Calculated properties

Formula; Symmetry; Theory; Remark; Result; experiment
MgPd₅Au₆; Cmmm, orthorhombic; r2SCAN; -; mean interband ε2 from 800 to 2500 nm 27; -
Ti; R3̄m, rhombohedral; r2SCAN; metallic, and in good metals electrons carry most of the heat; "bulk over shear modulus 2.35; longitudinal sound speed 6.31 km/s; transverse sound speed 3.29 km/s; mean sound speed 3.68 km/s; Debye temperature 423 K; minimum lattice thermal conductivity 1.1 W/(m K)"; "Ti (P63/mmc): longitudinal speed of sound = 6.1 km/s (isotropic), transverse speed of sound = 3.12 km/s (commercially pure), mean speed of sound = 3.539 km/s (polycrystal, 298 K, Debye average of ultrasonic velocities); Ti (α, hcp, P63/mmc): Debye temperature = 426 K"
Ba₂Pt₇O₁₈; P1̄, triclinic; r2SCAN; -; "elastic constant (C44) 85.2 GPa; elastic constant (C55) 71.6 GPa; elastic constant (C66) 78.3 GPa; elastic constant (C14) 6.9 GPa; elastic constant (C15) -27.0 GPa; elastic constant (C16) -4.0 GPa"; -
Sc6AsP5; C2/m; r2SCAN; -; "plasma frequency 2.69 eV; rms Fermi velocity 7.17 ×10⁵ m/s; resistivity times mean free path 49.5 ×10⁻¹⁶ Ω m²; lowest plasma frequency 2.67 eV; highest plasma frequency 2.72 eV; resistivity times mean free path along best axis 48.4 ×10⁻¹⁶ Ω m²"; -
beta-Ba(OH)₂; -; r2SCAN; -; mean electron mass 0.45 electron masses; -
CaMg14Co; P-6m2; r2SCAN; -; "magnetisation 0.052 T; spin polarisation at Fermi level -5 %"; -
Y3SiTe2; Immm; r2SCAN+rVV10; -; "plasma frequency 3.58 eV; rms Fermi velocity 6.45 ×10⁵ m/s; resistivity times mean free path 25.5 ×10⁻¹⁶ Ω m²; lowest plasma frequency 3.24 eV; highest plasma frequency 4.02 eV; resistivity times mean free path along best axis 21.7 ×10⁻¹⁶ Ω m²"; -
BaPa(PO₄)₂; C2/c, monoclinic; r2SCAN; -; volume 13 Å³ per atom; -
Ti₂CoAg; P4/mmm, tetragonal; r2SCAN; -; "nearest neighbours (Ti–Co) 2.57 Å; nearest neighbours (Ag–Ag) 2.90 Å"; -
HoMoO₄Br; P1̄, triclinic; r2SCAN; -; "electrons per atom (filled shells, Br 4p) 5.4; band centre from the valence band top (filled shells, Br 4p) -1.31 eV"; -
Fe₂Pd₃Au₃; Pmmm, orthorhombic; r2SCAN; -; "electrons per atom (filled shells, Fe 3d) 6.4; band centre from the Fermi level (filled shells, Fe 3d) -3.87 eV; electrons per atom (filled shells, Pd 4d) 9.4; band centre from the Fermi level (filled shells, Pd 4d) -3.04 eV; electrons per atom (filled shells, Au 5d) 9.7; band centre from the Fermi level (filled shells, Au 5d) -4.95 eV"; -
Bi₂CrO₆; Aea2, orthorhombic; r2SCAN; -; "electrons per atom (filled shells, O 2p) 4.8; band centre from the valence band top (filled shells, O 2p) -2.72 eV"; -
Pt2AuZn; P4/mmm; r2SCAN; metallic, and in good metals electrons carry most of the heat; "bulk over shear modulus 4.10; longitudinal sound speed 3.87 km/s; transverse sound speed 1.66 km/s; mean sound speed 1.88 km/s; Debye temperature 225 K; minimum lattice thermal conductivity 0.65 W/(m K)"; -
K₅Mo₄O₁₄F; C2/c, monoclinic; r2SCAN shifted to the HSE06 gap; -; "refractive index at 589 nm (at 34° from c) 1.81; refractive index at 589 nm (at 26° from a) 1.90; refractive index at 589 nm (along b) 1.91"; -
Na3POS3; Cmc21; HSE06; -; "calculated least direct gap 4.08 eV; calculated band gap with spin-orbit coupling 4.08 eV"; -
Rb₂PuSnTe₄; P2/m, monoclinic; r2SCAN+rVV10; -; states at the Fermi level 0.59 per eV per atom; -
C16H14N2O3S; P-1; r2SCAN+rVV10; -; "energy above hull 215 meV/atom; cohesive energy 5.09 eV/atom; density 1.53 g/cm³"; -
La₂Ag₄InGa₃; P4̄m2, tetragonal; r2SCAN; -; "interband ε2 (3 eV) 9.8; interband ε2 (5 eV) 6.5"; -
CaLaCo4As4; P4/mmm; r2SCAN; -; "shear modulus 53.0 GPa; Young's modulus 134 GPa; Poisson ratio 0.26; density 7.07 g/cm³; hydrostatic bulk modulus 91.1 GPa; universal anisotropy index 1.4"; -
La₂Ir₃PdSb₄; P4̄m2, tetragonal; r2SCAN; -; "colour CIELAB (L*) 69; colour CIELAB (a*) -1; colour CIELAB (b*) 1; colour CIELAB (C*) 1"; -
KZnSF; P6₃mc, hexagonal; r2SCAN; -; hole mass (in the ab plane) 0.61 m_e; -
Sr₂InSn₃; Cm, monoclinic; r2SCAN; -; "electrons per atom (filled shells, In 5s) 1.4; band centre from the Fermi level (filled shells, In 5s) -5.47 eV; electrons per atom (filled shells, In 5p) 2.3; band centre from the Fermi level (filled shells, In 5p) -2.86 eV; electrons per atom (filled shells, Sn 5s) 1.6; band centre from the Fermi level (filled shells, Sn 5s) -7.31 eV"; -
Li₆FeBr₆Cl₂; I4/mmm, tetragonal; HSE06; -; calculated band gap 3.9 eV; -
Cd₃O₂; Cc, monoclinic; r2SCAN shifted to the HSE06 gap; -; "refractive index at long wavelengths 2.89; electronic permittivity 8.36; refractive index at 589 nm 3.55; birefringence at long wavelengths 0.482; birefringence at 589 nm 0.796; onset of direct absorption at 1 per μm 1.62 eV"; -